First-principles data

Calculations on HgCd₃Te₄ [I-42m] with MS1 yield a calculated minimum vertical band gap of 0.463 eV. Experimentally, Cd0.75Hg0.25Te (alloy, F-43m) has an optical gap of 1.15 eV (film, electrodeposited as x = 0.72, annealed at 300 C with Hg loss, optical absorption).

Calculations on chalcopyrite AGSe [I-42d] (at a pressure of 3 GPa) with PBEsol yield a calculated minimum vertical band gap of 0.353 eV. Experimentally, AgGaSe2 (I-42d) at ambient pressure has a band gap of 1.7 eV (optical absorption edge).

With HSE06, we obtain for InAl5Sb6 [P3m1] a calculated minimum vertical band gap of 1.197 eV.

Calculations on RbRhTe₂ [R-3m] with LDA yield a calculated minimum vertical band gap of 0.590 eV.

With GW (G0W0 from LDA), we obtain for rock-salt SrO [Fm-3m] (at 8 GPa) a calculated minimum vertical band gap of 5.377 eV. Experimentally, SrO (NaCl structure, Fm-3m) at ambient pressure has a smallest direct gap of 5.79 eV (2 K, at X).

Calculations on Sn₂Ge₂Se₃Te [Pm] (uniaxial [010] strain of +4.5%) with rVV10 yield a calculated minimum vertical band gap of 0.613 eV.

Calculations on CdSnSiO₅ [C2/c] (uniaxial [001] strain of -0.8%) with HSEsol yield a calculated minimum vertical band gap of 4.136 eV.

With HSE06, we obtain for Cu₄SnGeS₆ [Cm] a calculated minimum vertical band gap of 0.717 eV.

With PBEsol+SOC, we obtain for KLuSe₂ [P-3m1] (ε_biax = +2% in the (10-10) plane) a calculated minimum vertical band gap of 2.051 eV.

Calculations on Ga₂AlPAs₂ [Imm2] with evGW@r2SCAN yield a calculated minimum vertical band gap of 2.326 eV.

Calculations on CaIrO3-type magnesium metagermanate with HSE06 yield a calculated minimum vertical band gap of 4.734 eV. When MgGeO3 (Pbca) is measured, the optical gap is 5.68 eV (polycrystal, 295 K, diffuse reflectance).

With HSE12, we obtain for rock-salt cadmium selenide (ε_biax = -2% in the (001) plane) (remark: doubtful) a calculated minimum vertical band gap of 2.350 eV. In the lab, unstrained CdSe (P63mc) shows a band gap of 1.7 eV (300 K).

With evGW0@PBEsol, we obtain for Cu₃TaS₃Te [R3m] (+1.12% [0001]/[1-100] shear strain) (remark: doubtful: the step to a band edge, which was taken from another method's bands, may not hold here) a calculated minimum vertical band gap of 3.132 eV.

With rev-vdW-DF2, we obtain for GaBP2 [R3m] (+1.5% uniaxial strain along [1-100]) a calculated minimum vertical band gap of 1.060 eV.

Calculations on Hg₂Mg₄SeTe₅ [P3m1] (uniaxial [11-20] strain of -1.6%) with HSE06 yield a calculated minimum vertical band gap of 0.661 eV.

Calculations on Pb₂AlTaO₆ [Pmm2] with LDA yield a calculated minimum vertical band gap of 1.361 eV.